Computed values

Q: What does TASK give for rhombohedral ScIn3S6 [R3, rhombohedral]?
A: The mh* (harmonic average over directions) is 1.001 m0.

Q: What does r2SCAN meta-GGA give for cubic Cr3Si [Fm-3m, cubic] (+1.6% [001] uniaxial strain) (remark: doubtful; without LO-TO splitting)?
A: The highest optical phonon frequency at Γ is 357 1/cm.

Task: estimate the HSE06 hybrid DFT result for V3PtGeSi3 [P4mm].
Answer: computed bandgap 0.0 eV

Task: estimate the AFQMC result for zinc-blende Si0.5Ge0.5.
Answer: average volume per atom 21 Å³/atom

Q: What does MACE-MPA-0 (machine-learned potential) give for In2Ga2P2SbAs [P2]?
A: The isotropic shear modulus μ (Hill approximation) is 26.83 GPa, the E_Hill is 69.84 GPa, the highest Γ-point phonon frequency of the simulation cell is 307.0 1/cm, the alloy formation enthalpy from the P2221 parent compounds InGaPAs and InGaPSb is 9.779 meV per atom, the Poisson's ratio from the Hill-averaged bulk and shear moduli is 0.302 and the hardness (Vickers, empirical estimate) is 4.051 GPa.

Q: What does SevenNet-0 (machine-learned potential) give for triclinic AlPO2S2 [P1, triclinic] (remark: without LO-TO splitting)?
A: The highest optical phonon frequency at Γ is 969 1/cm.

Task: estimate the r2SCAN meta-GGA result for BeAgAuSiS4 [I-4].
Answer: computed bandgap 2.1 eV

Task: estimate the HSE06 hybrid DFT result for tetragonal MgCaGe2P4 [I-4, tetragonal].
Answer: computed bandgap 1.6 eV

Q: What does GW (G₀W₀@PBE) give for trigonal Tl2Ga2S3Te [P3m1, trigonal] (at 1 GPa)?
A: The computed bandgap is 0.3 eV.

Q: What does rVV10 give for monoclinic TiSnS2Se2 [Pm, monoclinic] (at 2 GPa) (remark: without LO-TO splitting)?
A: The highest optical phonon frequency at Γ is 317 1/cm.

Task: estimate the DFT-LDA result for Cs2Pb2STe2 [C2/m].
Answer: me* 0.64 m0

Q: What does HSE06 hybrid DFT give for corundum-type Mn2O3 [R-3c]?
A: The total magnetic moment per atom is 1.6 μB per atom.

Task: estimate the r2SCAN meta-GGA result for orthorhombic La2Y2O4TeSe [Amm2, orthorhombic].
Answer: formation energy -3.3 eV atom⁻¹

Task: estimate the GGA-PBEsol result for trigonal Sc3Te2Se [P-3m1, trigonal] (remark: without LO-TO splitting).
Answer: highest optical phonon frequency at Γ 247 1/cm

Q: What does MACE-MPA-0 (machine-learned potential) give for hexagonal VSe [P63/mmc, hexagonal] (-1.6% biaxial strain parallel to (0001)) (remark: not the ground state)?
A: The total energy per atom referenced to zero strain is 2.467 meV per atom and the mean biaxial stress (tension positive) is -1.378 GPa.

Task: estimate the GGA-PBEsol result for trigonal Pb3Sn3S4Se2 [P3m1, trigonal].
Answer: average volume per atom 25 Å³/atom

Task: estimate the WC result for Ba2ZnIn [P4/mmm].
Answer: D(E) averaged from about 0.2 eV below to about 0.2 eV above EF 0.717 states/eV per atom and mean magnitude of the group velocity on the Fermi surface 4.210 10⁵ m/s

Q: What does OFR2 give for CoNiAl2 [P4/mmm] (on the lattice of CoNiZn2)?
A: The total magnetic moment per atom is 0.2 μB per atom.

Q: What does GGA-PBEsol give for monoclinic SnPbYI7 [Cm, monoclinic]?
A: The polycrystalline transverse sound velocity is 1.206 km s⁻¹ and the Debye temperature from elastic wave velocities is 116.3 K.

Q: What does HSE06+BSE give for wolframite-type ZnMoO4 (-1.5% [001] uniaxial strain)?
A: The binding energy Eb of the lowest-energy direct exciton is 0.514 eV, the excitation energy of the lowest-lying bright excitonic state is 3.312 eV and the index of refraction n at a wavelength of 589 nm accounting for electron-hole attraction is 2.406.

Task: estimate the r2SCAN meta-GGA result for kesterite Cu2ZnSnSe4 [I-4] (at 1.5 GPa) (remark: without LO-TO splitting).
Answer: highest optical phonon frequency at Γ 232 1/cm
Experimentally, Cu2ZnSnSe4 (I-4) at ambient pressure has a highest zone-centre phonon of 236 cm⁻¹ (powder, Raman).

Q: What does GGA-PBEsol give for rhombohedral Cs2SnHgBr6 [R-3, rhombohedral] (remark: doubtful: the smearing may have much effect on the result; without LO-TO splitting)?
A: The highest optical phonon frequency at Γ is 131 1/cm.

Task: estimate the GGA-PBEsol result for tetragonal ZrTa2W3 [P4/mmm, tetragonal].
Answer: intrinsic resistivity at 300 K 13 uOhm cm

Q: What does PET-OMAD-S (machine-learned potential) give for tetragonal ZnInGaS4 [I-4, tetragonal]?
A: The average volume per atom is 22 Å³/atom.

Q: What does PBEsol on HSE06 bands with spin–orbit coupling give for rhombohedral GaBP2 [R3m, rhombohedral]?
A: The μh in the basal plane at room temperature is 769.3 cm²/Vs, the mean μp within the strained plane at room temperature is 518.9 cm²/Vs and the mobility of holes along the normal to the strained plane at room temperature is 769.3 cm²/Vs.

Q: What does r2SCAN meta-GGA give for monoclinic YSc3O8 [Cm, monoclinic] (+1.6% biaxial strain parallel to (010))?
A: The a is 13.06 Å, the cell length b is 3.404 Å, the lattice parameter c is 6.727 Å, the crystallographic density Dx is 4.303 g cm⁻³, the average nearest-neighbor distance is 1.912 Å and the shortest Sc–X distance (X in the first shell) is 2.071 Å.

Task: estimate the CAM-B3LYP result for tetragonal CdHg2Zn2Se5 [I-4m2, tetragonal].
Answer: average volume per atom 27 Å³/atom

Q: What does r2SCAN meta-GGA give for trigonal SrLaPt2Ga2 [P-3m1, trigonal]?
A: The intrinsic resistivity at 300 K is 29 uOhm cm.

Q: What does r2SCAN meta-GGA give for Pt2AgZn [Pmm2]?
A: The crystallographic density Dx is 15.27 g cm⁻³, the average nearest-neighbor distance is 2.706 Å, the a is 2.781 Å, the cell length b is 3.886 Å, the lattice parameter c is 5.672 Å and the average Ag-site bond length (12 nearest neighbors) is 2.810 Å.

Q: What does HSEsol give for hexagonal CsScTe2 [P63/mmc, hexagonal]?
A: The Debye temperature from elastic wave velocities is 197.7 K.

Task: estimate the PBEsol+DMFT result for tetragonal BaVNiP2 [I-4m2, tetragonal].
Answer: largest persistent d-electron local moment in the paramagnet 0.814 μ_B, largest instantaneous d-shell magnetic moment 2.014 μ_B and quasiparticle mass enhancement 1/Z 1.764

Task: estimate the GGA-PBEsol result for rhombohedral Cd4PbS3Te2 [R3m, rhombohedral] (remark: doubtful: the gap is so narrow that the bands may be inverted).
Answer: me* 0.13 m0